First-principles data

MoTiSiGe3 (space group C2) by DFT (PBEsol) -> average volume per atom 14.8 A^3/atom
Ba2SrO3 (space group Cmcm, No. 63) by r2SCAN meta-GGA -> average volume per atom 19.3 A^3/atom
CsAgHgSe2 (space group I-4m2) by r2SCAN meta-GGA -> average volume per atom 29.4 A^3/atom
rhombohedral vanadium(III) oxide, ε_[0001] = +0.8%, uniaxial by HSE06 hybrid DFT -> average volume per atom 10.1 A^3/atom; vs experiment: unstrained V2O3 (R-3c): volume = 9.91 Å³/atom (diffraction)
ordered SnSe1.5Te0.5 (space group P-6m2, No. 187) by rVV10 -> average volume per atom 27.9 A^3/atom
akimotoite (magnesium metasilicate) by rigid-ion Morse (force field) -> average volume per atom 9.3 A^3/atom; vs experiment: volume = 8.75 Å³/atom (diffraction)
Ti4CN3 (space group Cmmm) by r2SCAN meta-GGA -> average volume per atom 9.6 A^3/atom
In3B2AsSb4 (space group R3m, No. 160) by HISS -> average volume per atom 26.1 A^3/atom
RuRh2Zn (space group Cmmm, No. 65) by MACE-MPA-0 (machine-learned potential) -> average volume per atom 14.1 A^3/atom
Hf2MoIn (space group Cmmm, No. 65) by MS-PBEl -> average volume per atom 19.8 A^3/atom
TiVPd2Si4 (space group P4/mmm) by DFT (PBEsol) -> average volume per atom 13.4 A^3/atom
Sc4SiSe3 (space group I4/mmm) by r2SCAN meta-GGA -> average volume per atom 20.4 A^3/atom
Zr2Ni2Si (space group Immm, No. 71) by DFT (PBEsol) -> average volume per atom 15.1 A^3/atom
Rb3YI6 (space group R-3) by r2SCAN meta-GGA -> average volume per atom 51.4 A^3/atom
MgGaAl (space group I4mm, No. 107) by HSE06 hybrid DFT -> average volume per atom 18.4 A^3/atom
CsRbLi2Zn2O4 (space group C222, No. 21) by rMS-RPBEl -> average volume per atom 15.6 A^3/atom